Calculated properties

1. Hf2ZrC3 in P-3m1: rev-vdW-DF2 volume 12.6 A^3/atom
2. rhombohedral Al4C3: DFT (LDA) volume 11.3 A^3/atom [measured: volume 11.42 Å³/atom (diffraction)]
3. TiWRuNi in F-43m: DFT-PBE volume 14.3 A^3/atom
4. MAX-phase Ti2AlN: AM05 volume 12.9 A^3/atom